We ran r2SCAN on MoNi₂Ga (#123) and found that its density of states within about 0.2 eV of the Fermi level is 0.777 states/eV per atom and its mean Fermi velocity is 3.918 10⁵ m/s.
When Sr₃NbN₃ (#63) is calculated with PBEsol (remark: doubtful), the mean electronic relative permittivity is 7.802 and the long-wavelength refractive index (mean over directions) is 2.793.
When CaZn₂Si₂ (#139) is calculated with revTPSS (remark: doubtful: it includes the strain energy of another functional's geometry), the energy of formation is -0.31 eV/atom.
We ran PBEsol on Mg₂HfGeO₆ (#146) (R3 order with 54% unlike pairs) and found that its energy of formation is -2.73 eV/atom.
When alpha-niobium dioxide (#88) is calculated with PBEsol+DMFT, the largest lasting moment of a d shell in the paramagnet is 0.041 μB and the largest instantaneous moment of a d shell is 1.397 μB.
When C₅H₃BrN₂Se₂ (#1) (at 4 GPa) is calculated with rVV10, the hole mass (harmonic mean over directions) is 1.208 m_e.
We ran PBEsol on RbTaI₆ (#166) (remark: doubtful: it relaxed to a cell whose proportions differ from the given one's by over 8%) and found that its volume is 41.7 Å³/atom.
We ran PBEsol on Ca₅CrNi₂O₈ (#123) and found that its energy of formation is -2.13 eV/atom.
We ran r2SCAN on TaIr3Al2 (P63/mmc) and found that its density of states within about 0.4 eV of the Fermi level is 0.395 states/eV per atom.
We ran HSE06 on Cs₂PdHg₂Cl₈ (#12) (on the lattice of Rb2PdHg2Cl8) and found that its calculated band gap is 3.53 eV.
When Rb₂Ag₂HfTe₄ (#12) (+1% biaxial strain in the (001) plane) is calculated with r2SCAN, the volume is 32.6 Å³/atom.
When AuCu (#221) is calculated with LDA, the bulk modulus is 183 GPa. Experiment gives AuCu (alloy, Fm-3m) a bulk modulus of 163 GPa ((C11+2C12)/3 from measured elastic constants).
When CsMnRuO₆ (#162) is calculated with r2SCAN, the density of states within about 0.4 eV of the Fermi level is 0.384 states/eV per atom, the spin polarisation near the Fermi level is 26.04 % and the largest spin moment on one atom is 2.157 μB.
When magnesium pyroarsenate (#2) is calculated with HSE06, the calculated smallest direct gap is 5.368 eV and the median energy of the optical transitions is 12.49 eV.
We ran MACE-MPA-0 (machine-learned potential) on CuFe₃PtNi (#6) (remark: without LO-TO splitting) and found that its top optical phonon is 242 cm-1.
We ran PET-OMAD-S+D3(BJ) (machine-learned potential) on MgBeSnPbP₄ (#39) and found that its shear modulus (Hill average) is 27.64 GPa, its Young's modulus (Hill average) is 72.54 GPa, its highest zone-centre vibration of the computed cell is 579.9 cm⁻¹, its energy relative to the I-4 order is 18.30 meV/atom, its Poisson's ratio (Hill average) is 0.312 and its longitudinal speed of sound in a polycrystal is 4.693 km/s.
We ran r2SCAN on CoAg₅Al (#107) (remark: doubtful: it includes the strain energy of another functional's geometry) and found that its energy of formation is 0.13 eV/atom.
We ran SG4 on Tl₂AsBi (#122) (+2.4% biaxial strain in the (110) plane) and found that its density of states within about 0.2 eV of the Fermi level is 0.196 states/eV per atom.
We ran r2SCAN on MgAl₂Se₂S₂ (#81) and found that its mean electron mass is 0.50 m_e.
We ran MACE-MPA-0 (machine-learned potential) on Ru₃Pd₃Al₅Sn (#35) (+1% biaxial strain in the (001) plane) and found that its energy relative to the unstrained cell is 2.519 meV/atom and its mean in-plane stress, positive in tension is 2.775 GPa.
When PdCoFe₄ (#123) is calculated with PBEsol+DMFT, the largest lasting moment of a d shell in the paramagnet is 2.306 μB and the largest instantaneous moment of a d shell is 2.630 μB.
When Cs₂AgCuTe₂ (#187) is calculated with PBEsol, the hole mass (harmonic mean over directions) is 0.147 m_e, the shear modulus (Hill average) is 16.10 GPa, the Young's modulus (Hill average) is 40.78 GPa, the elastic constant C11 is 67.43 GPa and the elastic constant C12 is 31.40 GPa.
When InGa₃Al₄N₂P₆ (#8) is calculated with r2SCAN, the energy of formation is -0.40 eV/atom.
When Pb2Mg2SSe3 (P4mm) is calculated with PBEsol, the bulk modulus is 55 GPa.
When Ca₄N₂HBr (#166) is calculated with TASK (remark: doubtful), the hole mass (harmonic mean over directions) is 3.327 m_e.
When Hg₂CdSeTe₂ (#156) is calculated with r2SCAN, the volume is 33.3 Å³/atom.
We ran HSE06+D3(BJ) on AsAt₃ (#148) and found that its energy of formation is -0.39 eV/atom.
When FeAlSn (#107) (+0.75% biaxial strain in the (001) plane) is calculated with PBEsol+DMFT, the largest lasting moment of a d shell in the paramagnet is 0.888 μB, the largest instantaneous moment of a d shell is 1.837 μB and the mass enhancement of the quasiparticles is 2.908.
When Ga₄Al₃P₄As₃ (#44) is calculated with HSEsol+SOC, the calculated band gap is 1.69 eV.
We ran r2SCAN on triiron boride (#62) (remark: doubtful) and found that its volume is 9.9 Å³/atom.
We ran WC on Co₄NiCu (#174) and found that its density of states within about 0.2 eV of the Fermi level is 0.970 states/eV per atom, its spin polarisation near the Fermi level is -67.38 % and its largest spin moment on one atom is 1.683 μB.
We ran DD-RSH-CAM on MgSnSSe (P63mc) and found that its calculated smallest direct gap is 2.526 eV and its median energy of the optical transitions is 5.266 eV.